r²SCAN gives HeLi4Mg2Zr4As2P6 (P1) (no spin) a volume of 22.3 Å³/atom.

GGA-PBEsol predicts that Al7Cu24Sn (No. 225) has a density of 7.78 g/cm³, an energy above competing phases of 36 meV/atom and a states at Fermi level of 0.26 per eV per atom.

r²SCAN gives ScZr2Co4Ge2Si2 (Immm) a density of 6.91 g/cm³, an energy above competing phases of 11 meV/atom, a cohesive energy of 5.38 eV/atom and a states at Fermi level of 0.57 per eV per atom.

r²SCAN gives Li8Hf16N21 (C2/m) a computed band gap of 0.00 eV.

r²SCAN gives Ca23O48PbPoW7 (No. 2) a formation energy of -2.90 eV/atom.

r²SCAN gives Cu12K3RbSe8 (No. 166) an electronic permittivity by r2SCAN of 5.19.

r²SCAN predicts that ThP (thorium monophosphide) (No. 225) has a volume of 25.2 Å³/atom. Experimentally, ThP (Fm-3m) has a volume of 24.69 Å³/atom (diffraction).

r²SCAN predicts that AcH12Ho3O12 (No. 8) has a density of 6.01 g/cm³ and an energy above competing phases of 18 meV/atom.

r2SCAN+rVV10 gives KNaPbPt2Ir4B7N7Te12 (P3) a formation energy of -0.77 eV/atom.

r²SCAN predicts that Ba3Cu2O5 (Immm) has a bulk modulus of 98 GPa.

RPBE gives the (0001) facet of Rh3Sc4Sn (No. 166) an adsorption energy of N by RPBE of -1.62 eV.

r²SCAN predicts that the (10-11) facet of HfMn2O6 (No. 162) has an ionization energy of 6.72 eV.

r²SCAN gives kotoite-type magnesium orthoborate a density of 3.10 g/cm³, an energy above competing phases of -11 meV/atom and a cohesive energy of 6.03 eV/atom. Measurements on it find a density of 3.11 g/cm³ (kotoite).

r²SCAN predicts that CdS24Sc22Se24Tc (No. 1) has a volume of 21.6 Å³/atom.

r²SCAN predicts that Al32AsP31 (No. 215) has a density of 2.39 g/cm³, an energy above competing phases of 1 meV/atom and a cohesive energy of 4.22 eV/atom.

r²SCAN gives N35Ti28Zn (No. 87) a formation energy of -1.70 eV/atom.